r2SCAN meta-GGA run on diamond (carbon), sheared by +3% between the [110] and [001] axes (remark: without LO-TO splitting) finished: highest Γ-point phonon frequency = 1363 1/cm; vs lab value: unstrained C (diamond, Fd-3m): highest zone-centre phonon = 1332 cm⁻¹ (single crystal, Raman)
GGA-PBEsol run on AuInTe2 (I-42d) (remark: without LO-TO splitting) finished: highest Γ-point phonon frequency = 165 1/cm
GGA-PBEsol run on La2YGa (P4/mmm, No. 123) (remark: without LO-TO splitting) finished: highest Γ-point phonon frequency = 163 1/cm
PET-OMAD-S (machine-learned potential) run on cubic perovskite BaNbO3 (Pm-3m, No. 221), pressurized to 15 GPa (remark: without LO-TO splitting) finished: highest Γ-point phonon frequency = 636 1/cm
PET-OMAD-S (machine-learned potential) run on Sc4TiVNi6 (C2/m, No. 12), pressurized to 5 GPa (remark: without LO-TO splitting) finished: highest Γ-point phonon frequency = 298 1/cm
r2SCAN meta-GGA run on CsC2O2 (C2/m, No. 12), +2.4% [010] uniaxial strain (remark: without LO-TO splitting) finished: highest Γ-point phonon frequency = 1787 1/cm
PET-OMat-S (machine-learned potential) run on niobium carbide (NbC) (Cmcm, No. 63), keeping the NbB lattice (remark: without LO-TO splitting) finished: highest Γ-point phonon frequency = 511 1/cm
r2SCAN meta-GGA run on indium nitride (InN) (F-43m, No. 216), biaxial ε∥ = -1.2%, (001) plane (remark: without LO-TO splitting) finished: highest Γ-point phonon frequency = 473 1/cm; vs lab value: InN (F-43m): highest zone-centre phonon = 457 cm⁻¹ (film, Raman scattering)